Formula, Symmetry, Case, Theory, Remark, Result, experimental value
C5 Ge1 Si5 Sn1, Cm, -, GGA-PBE, doubtful: it includes the strain energy of another functional's geometry, formation energy 0.27 eV/atom, -
CrSe (chromium monoselenide), Fm-3m, under 3 GPa pressure, GGA-PBE, -, density of states within about 0.2 eV of the Fermi level 0.498 states/eV per atom; mean Fermi velocity 6.574 10⁵ m/s; spin polarisation near the Fermi level 58.12 %; largest spin moment on one atom 3.546 μB, "CrSe (phase not stated) at ambient pressure: ordered moment = 2.9 μB (for Cr, in the basal plane, only the component perpendicular to c; non-collinear umbrella structure, total moment is larger, neutron diffraction)"
NiAl2In, P2/m, +2.4% biaxial strain in the (001) plane, GGA-PBE, doubtful, energy relative to the unstrained cell 7.743 meV/atom, -
As1 Ga4 Sb3, P-43m, -1% [001] uniaxial strain, LDA, -, "density of states within about 0.2 eV of the Fermi level 0.021 states/eV per atom; energy relative to the unstrained cell 0.530 meV/atom; uniaxial stress, positive in tension -0.648 GPa", -
K1 Mn1 P1, P4/nmm, "(001) in-plane biaxial strain of +3%, no out-of-plane cell relaxation", LDA, not the ground state, net magnetic moment 0.53 μB/atom, -
Ba1 Bi1 I1 O2, Cmcm, -, SevenNet-0 (machine-learned potential), -, volume 26.6 Å³/atom, volume = 24.69 Å³/atom (diffraction)
CrB4, Immm, +1% biaxial strain in the (010) plane, optB86b-vdW, -, density of states within about 0.2 eV of the Fermi level 0.109 states/eV per atom, -
TiSi2C3, I-4m2, +2% biaxial strain in the (001) plane, PET-OMat-S (machine-learned potential), -, "energy relative to the unstrained cell 8.706 meV/atom; mean in-plane stress, positive in tension 5.933 GPa", -
Cd1 Mg1 O6 Sn2, R3, -, r²SCAN, -, computed smallest direct gap 2.468 eV, -
ZnSiO3 (zinc metasilicate), Cm, -, HSE06@PBE, -, computed smallest direct gap 3.002 eV, -
Ga1 Ni3, Pm-3m, -, r²SCAN+rVV10, -, net magnetic moment 0.23 μB/atom, "Ga1 Ni3 (Pm-3m): saturation moment per atom = 0.122 μB (doped with 1 at.% Fe; printed per Fe atom, magnetization)"
Ge1 N8 Si5, Pm, under biaxial strain of -2.25% in the (100) plane, HSE06@PBE, -, computed band gap 5.78 eV, -
Mn1 O9 Sr2 V2, P21, -, PBE+U, -, largest spin moment on one atom 1.960 μB, -
Br6 Hg1 Sn1, -, ultrathin sheet, GGA-PBE, -, electron affinity 5.18 eV, -
wurtzite AlN, P63mc, on the lattice of GaN, PET-OMAD-S (machine-learned potential), -, elastic constant C44 101.3 GPa; Poisson's ratio (Hill average) 0.183; longitudinal speed of sound in a polycrystal 9.858 km/s; transverse speed of sound in a polycrystal 6.137 km/s; elastic Debye temperature 895.2 K, "unstrained AlN (P63mc): C44 = 118 GPa, Poisson's ratio = 0.245 (ceramic, hot pressed, nearly 100% dense), transverse speed of sound = 6360 m/s; unstrained AlN (wurtzite, P63mc): longitudinal speed of sound = 11354 m/s, Debye temperature = 962 K (for T < 300 K)"
Bi2 Cd1 Mg2, P-3m1, -, WC, -, density of states within about 0.2 eV of the Fermi level 0.295 states/eV per atom, -
Ag3 Mo2 Ru3, Amm2, -, GGA-PBEsol, -, formation energy 0.38 eV/atom, -
C5 Ta3 Ti2, C2/m, +1.5% [010] uniaxial strain, r²SCAN, -, lattice constant a 9.848 Å; lattice constant b 4.490 Å; lattice constant c 6.964 Å; density 10.65 g/cm³; mean distance to the nearest neighbour 2.181 Å; shortest distance from Ta to its first shell of neighbours 2.186 Å, -
GeF2, P212121, +0.5% biaxial strain in the (100) plane, rev-vdW-DF2, -, computed band gap 4.08 eV, -
PbSrZrSnO6, F-43m, -, rVV10, -, volume 14.4 Å³/atom, -
Hg1 Pb1 Se1 Te1, R3m, -, PET-MAD-S 1.6 (machine-learned potential), -, lowest optical phonon at the zone centre (negative if imaginary) 16.18 cm⁻¹, -
vacancy-ordered double perovskite cesium hexachlorostannate(IV), -, under 0.5 GPa pressure, HSE06@PBE, -, computed smallest direct gap 3.982 eV, "Cs2SnCl6 (vacancy-ordered double perovskite, Fm-3m) at ambient pressure: band gap = 3.9 eV"
Co3 Fe1 Mn2 Ni6, Pmm2, under biaxial strain of +0.8% in the (001) plane, GGA-PBE, -, net magnetic moment 1.42 μB/atom, -
β-anhydrous magnesium chloride, P-3m1, under biaxial strain of +1.5% in the (0001) plane, PBEsol+D3(BJ), -, volume 21.1 Å³/atom, unstrained MgCl2 (P-3m1): volume = 22.68 Å³/atom (diffraction)